Formula & Symmetry & Case & expt. & Functional & Remark & Result \\
\hline
Pb2HfNbO6 & P4/mmm & - & - & SevenNet-0 (machine-learned potential) & without LO-TO splitting & highest optical phonon frequency at Γ 606 cm⁻¹ \\
Lu$_{4}$SiGeS$_{2}$ & Cmmm & - & - & DFT-PBEsol & - & E$_{form}$ -1.41 eV per atom \\
Ni5Al6 & Immm & +1% biaxial strain in the (001) plane & - & vdW-DF-cx & - & electronic DOS in a window of about ±0.4 eV centered on the Fermi energy 0.401 states/eV per atom \\
Zr$_{5}$Se$_{4}$ & I4/m & - & - & SevenNet-l3i5 (machine-learned potential) & - & elastic tensor component C$_{44}$ 35.87 GPa; Poisson's ratio (Voigt–Reuss–Hill average) 0.299; longitudinal wave velocity of the polycrystalline aggregate 4.221 km/s; v$_{t}$ (polycrystal) 2.261 km/s; Debye temperature Θ$_{D}$ from the average sound velocity 265.2 K \\
SrCuSeF & P4/nmm & - & - & DFT (LDA) & - & E$_{form}$ -2.16 eV per atom \\
Nb$_{3}$FeCu & Fmmm & - & - & PET-OMat-S (machine-learned potential) & - & E$_{form}$ 0.15 eV per atom \\
V$_{2}$CSb & P6$_{3}$/mmc & - & - & DFT (r2SCAN) & - & elastic tensor component C$_{33}$ 242.6 GPa; elastic tensor component C$_{44}$ 35.23 GPa; Poisson's ratio (Voigt–Reuss–Hill average) 0.358; longitudinal wave velocity of the polycrystalline aggregate 5.488 km/s; v$_{t}$ (polycrystal) 2.582 km/s; Debye temperature Θ$_{D}$ from the average sound velocity 362.9 K \\
Sn4S5Se2Te & P3m1 & -2.25% uniaxial strain along [11-20] & - & rev-vdW-DF2 & - & computed energy band gap 0.00 eV \\
C6H8N2O2 & P21/c & - & - & rVV10 & - & orientationally averaged effective hole mass (harmonic average) 2.849 m_e \\
MgAg$_{2}$MnO$_{4}$ & P2/m & - & - & PBEsol+DMFT & - & maximum long-time d-shell magnetic moment in the paramagnetic phase 2.994 Bohr magnetons; max. instantaneous d moment 3.183 Bohr magnetons \\
RbPbIBr$_{2}$ & Cmc2$_{1}$ & - & - & optPBE-vdW & doubtful & orientationally averaged effective hole mass (harmonic average) 0.871 m_e \\
KInCl$_{3}$ & R$\bar{3}$ & - & - & DD-PBE0 & - & computed energy band gap 4.10 eV \\
MnIrCoAl & P4/nmm & +0.8% uniaxial strain parallel to [001] & - & hybrid DFT (HSE06) & - & electronic DOS in a window of about ±0.2 eV centered on the Fermi energy 0.407 states/eV per atom; degree of spin polarisation around E$_{F}$ -26.67 %; largest local magnetic moment (spin contribution) 3.804 Bohr magnetons \\
Mn$_{2}$Co$_{2}$Al$_{7}$ & C2/m & - & - & DFT (r2SCAN) & - & magnetic moment per atom 0.60 μB per atom \\
RbMgCrCl6 & P312 & spins alternating (10-10) planes & - & DFT (r2SCAN) & - & mean atomic volume 28.2 Å³/atom \\
HgGeH6 & Fm-3m & - & - & DFT (LDA) & - & mean atomic volume 11.7 Å³/atom \\
Sr$_{3}$In$_{2}$O$_{5}$Te & P4/mmm & - & - & hybrid DFT (HSE06) & - & bulk modulus 85 GPa \\
LuCuO$_{2}$ & R$\bar{3}$m & - & - & hybrid DFT (HSE06) & - & computed energy band gap 3.91 eV \\
GaB$_{3}$NPAs$_{2}$ & Cm & - & - & MGGAC & - & conduction-band effective mass 0.42 m_e \\
Ta$_{3}$Pb & I$\bar{4}$2m & -4.5% biaxial strain parallel to (110), zero out-of-plane strain & - & r²SCAN+rVV10 & - & electronic DOS in a window of about ±0.4 eV centered on the Fermi energy 0.597 states/eV per atom \\
Sc4Pt2PdNi & R-3m & at 4 GPa & - & DFT (r2SCAN) & - & electronic DOS in a window of about ±0.2 eV centered on the Fermi energy 0.595 states/eV per atom \\
zinc blende CdSe & F$\bar{4}$3m & - & CdSe (P63mc): volume = 28.05 Å³/atom (diffraction) & mBEEF & - & mean atomic volume 29.3 Å³/atom \\
Lu6TeO12 & R-3 & on the lattice of Sc6TeO12 & - & DFT-PBEsol & - & orientationally averaged effective hole mass (harmonic average) 2.182 m_e \\
C$_{2}$H$_{2}$Cl$_{4}$ & P2$_{1}$/c & pressurized to 1.5 GPa & - & rVV10 & - & computed min. direct gap 4.706 eV \\